crystal  symmetry  system  method  remark  result  measured
Nb3Sb  Pm-3n  -  r²SCAN  -  current spin polarisation (positive for majority spin) 0.0 %  -
cubic perovskite CsCaCl3  Pm-3m  -  r²SCAN+rVV10  -  volume 31 Å3/atom  -
CaPdH2  P4/mmm  -  r²SCAN  -  volumetric mass density 5.14 g/cm^3; decomposition energy ΔEd (compound minus competing phases) 13 meV per atom; cohesive energy (E_coh) 3.32 eV atom⁻¹; N(EF) 0.25 per eV per atom  -
BaPdAs  P-6m2  -  r²SCAN  -  resistivity ρ at 300 K 32 uOhm cm  -
NbOCl3·H2O  P21/m  -  PBE0  -  total magnetic moment per atom 0.0 Bohr magnetons per atom  -
In2ICl  R-3m  -  a fit to the RPA's screening (on r²SCAN's bands)  -  screening wave vector 1.12 Å⁻¹  -
SrO  P63/mmc  -  HSE06  -  volume 20 Å3/atom  SrO (Fm-3m): volume = 17.01 Å³/atom (diffraction)
BaBeGeO4  P3  -  r²SCAN  -  volumetric mass density 4.60 g/cm^3; cohesive energy (E_coh) 5.57 eV atom⁻¹  -
MnCoCuGe2  Pmma  -  r²SCAN  -  maximum on-site magnetic moment 3.22 μB; magnetisation μ0M 0.00 T; abs(P(EF)) 0.0 %; magnetic energy difference ΔE = E_other − EFM (lowest-energy other order) -53 meV per magnetic atom  -
HfPd5  P-62m  -  r²SCAN  -  E_form -0.6 eV atom⁻¹  -
NaAuSe  Cmcm  -  r²SCAN  -  electronic part of the relative permittivity (εel) 5.57; minimum optical phonon frequency at q = 0 11 cm⁻¹; highest Γ-point phonon frequency including LO–TO splitting 239 cm⁻¹  -
RbLuS2  R-3m  -  r²SCAN, of the electrons alone  -  n_max − n_min 0.213; index of refraction 2.138  -
Nb5V4S  Amm2  -  r²SCAN  -  volume 16 Å3/atom  -
VO2F  Cc  -  r²SCAN, of the electrons alone, at long wavelengths  -  index of refraction 2.126; n_max − n_min 0.380  -
Sc2TiN3  P-3m1  wavelength: 633, thickness: 10  PBEsol, for the best-conducting or the mean polarisation  above a zero of ε1 at 1.54 eV that is too damped to count  lowest plasmon energy ħω_p (highest-conductivity or averaged polarization) 13.10 eV  -
CuScS2  R-3m  -  r²SCAN  -  volume 22 Å3/atom  CuScS2 (P3m1): volume = 18.40 Å³/atom (diffraction)